{"formula": "Ti4InSiN2", "sg": "P-6m2", "xc": "PBEsol", "computed VBM–CBM gap [eV]": 0.00}
{"formula": "Rb2ZnO2", "sg": "No. 72", "xc": "HSE06", "computed VBM–CBM gap [eV]": 3.46}
{"formula": "ordered Ga0.75Al0.25Sb0.25As0.75", "sg": "No. 38", "xc": "HSE06", "formation energy from the elements [eV atom⁻¹]": -0.42}
{"formula": "SrNi2As2", "sg": "I4/mmm", "case": "+1.5% biaxial strain in the (100) plane", "xc": "PBEsol", "volume per atom [A^3/atom]": 17.5}
{"formula": "Sr2Ag3", "sg": "No. 71", "xc": "PBEsol", "bulk modulus [GPa]": 45}
{"formula": "NaLaScNbO6", "sg": "No. 146", "xc": "PBEsol", "computed VBM–CBM gap [eV]": 3.93}
{"formula": "RbAgZnS2", "sg": "No. 15", "xc": "r²SCAN+D3(BJ)-ATM", "remark": "doubtful: it includes the strain energy of another functional's geometry", "formation energy from the elements [eV atom⁻¹]": -0.90}
{"formula": "ordered AlTe0.25S0.75", "sg": "No. 8", "xc": "HSE06+D3(BJ)", "volume per atom [A^3/atom]": 23.3}
{"formula": "BaPtTe", "sg": "P63/mmc", "xc": "PET-OMAD-S (machine-learned potential)", "polycrystalline shear modulus in the Voigt-Reuss-Hill approximation [GPa]": 27.39, "isotropic Young's modulus in the Voigt–Reuss–Hill (VRH) scheme [GPa]": 71.81, "C11 [GPa]": 129.8, "C12 [GPa]": 76.82, "C13 [GPa]": 34.59, "C33 [GPa]": 68.97}
{"formula": "Mg3ZnSe4", "sg": "Amm2", "case": "+2% biaxial strain in the (010) plane", "xc": "r²SCAN", "strain energy per atom [meV atom⁻¹]": 5.156, "average in-plane stress (tensile positive) [GPa]": 1.543}
{"formula": "ordered VGe0.5Si1.5", "sg": "No. 38", "xc": "PBEsol", "computed VBM–CBM gap [eV]": 0.00}
{"formula": "MoPt", "sg": "Pmma", "case": "-1% uniaxial strain along [001]", "xc": "LDA (VWN)", "near-Fermi-level density of states (DOS, window half-width ≈ 0.2 eV) [states/eV per atom]": 0.766, "mean Fermi velocity ⟨v_F⟩ [10⁵ m/s]": 3.621}
{"formula": "Rb2NiBr5", "sg": "No. 107", "xc": "PBEsol", "softest optical mode frequency at q = 0 (negative if unstable) [1/cm]": 28.93}
{"formula": "CaAuF5", "sg": "No. 2", "xc": "PBEsol", "remark": "doubtful: two programs disagree under PBEsol", "Poisson's ratio ν_H in the Hill approximation": 0.237}
{"formula": "ordered Hf0.5Zr0.5SeTe", "sg": "No. 156", "xc": "HSE06", "remark": "doubtful", "computed lowest direct bandgap [eV]": 0.949}
{"formula": "CaYAgGa", "sg": "No. 216", "xc": "PET-MAD-S 1.6 (machine-learned potential)", "longitudinal sound speed in the polycrystalline material [km/s]": 4.192, "shear sound speed (polycrystalline) [km/s]": 2.408, "elastic Debye temperature θ_D [K]": 276.6}
{"formula": "SnSi5Ge4", "sg": "Imm2", "xc": "HSE12", "computed VBM–CBM gap [eV]": 1.08}
{"formula": "TiTaNb2Ge2", "sg": "No. 99", "xc": "PBEsol", "near-Fermi-level density of states (DOS, window half-width ≈ 0.2 eV) [states/eV per atom]": 0.508}
{"formula": "LaSeO3F", "sg": "No. 2", "xc": "PBEsol", "static k value": 9.2}
{"formula": "L12 TiPt3", "sg": "No. 221", "case": "under uniaxial strain of -2% in the [111] direction", "xc": "WC", "near-Fermi-level density of states (DOS, window half-width ≈ 0.2 eV) [states/eV per atom]": 0.445, "mean Fermi velocity ⟨v_F⟩ [10⁵ m/s]": 2.496}
{"formula": "NbCo3Al2", "sg": "No. 123", "case": "under 10 GPa", "xc": "PBEsol", "remark": "without LO-TO splitting", "highest phonon wavenumber at q = 0 (without LO–TO splitting) [1/cm]": 416}
{"formula": "Ti2VSi3", "sg": "Amm2", "case": "at 4 GPa", "xc": "HSE06", "volume per atom [A^3/atom]": 13.5}
{"formula": "Ta5W", "sg": "No. 164", "case": "under 4 GPa", "xc": "HSE06", "computed VBM–CBM gap [eV]": 0.00}
{"formula": "Y2IrPdC", "sg": "No. 123", "xc": "HSE06", "remark": "without LO-TO splitting", "highest phonon wavenumber at q = 0 (without LO–TO splitting) [1/cm]": 909}
{"formula": "In5GaP5As", "sg": "No. 156", "xc": "HSE06", "computed VBM–CBM gap [eV]": 0.95}
{"formula": "La2TeH4", "sg": "No. 166", "xc": "r²SCAN", "bulk modulus [GPa]": 65}
{"formula": "ZrSiO4", "sg": "I41/amd", "xc": "ωB97X", "computed VBM–CBM gap [eV]": 11.81, "measured": "band gap = 7.1 eV (estimate from synchrotron-excited luminescence spectra)"}
{"formula": "Ba4PdP", "sg": "P2/m", "xc": "SevenNet-0 (machine-learned potential)", "highest Gamma-point phonon wavenumber of the calculated cell [1/cm]": 190.0}
{"formula": "FeCr2S4 (iron chromium sulfide)", "sg": "No. 12", "case": "under 3 GPa", "xc": "LDA", "near-Fermi-level density of states (DOS, window half-width ≈ 0.2 eV) [states/eV per atom]": 0.600}
{"formula": "Hf2NiAl", "sg": "No. 25", "xc": "PET-OMat-S (machine-learned potential)", "softest optical mode frequency at q = 0 (negative if unstable) [1/cm]": 66.14}
{"formula": "BaInSiH", "sg": "P3m1", "xc": "PET-OMAD-S (machine-learned potential)", "softest optical mode frequency at q = 0 (negative if unstable) [1/cm]": 99.54}
{"formula": "GaAsSSe3", "sg": "No. 1", "case": "constrained to the GaPSSe3 lattice", "xc": "HSE06", "computed lowest direct bandgap [eV]": 2.223}